Computed values

## WNb2O6 (space group C222, No. 21)
DFT-r2SCAN results
DOS within ~0.2 eV of E_F: 0.650 states/eV per atom

## CaMn2P2 (space group I4/mmm, No. 139), (001) in-plane biaxial strain of +1%, no out-of-plane cell relaxation
DFT-r2SCAN results
DOS within ~0.2 eV of E_F: 0.574 states/eV per atom
degree of spin polarisation around E_F: -48.37 %
maximum atom-resolved spin moment: 1.463 Bohr magnetons
experimental value: unstrained CaMn2P2 (P-3m1): ordered moment = 4.2 μB (single crystal, for Mn, 6 K, single-crystal neutron diffraction)

## V2AlO6 (space group C2/m, No. 12)
optB88-vdW results
DOS within ~0.2 eV of E_F: 0.384 states/eV per atom
degree of spin polarisation around E_F: 86.71 %
maximum atom-resolved spin moment: 0.487 Bohr magnetons

## ZrVW (space group Imma), +1.2% uniaxial strain along [001]
rev-vdW-DF2 results
DOS within ~0.2 eV of E_F: 1.162 states/eV per atom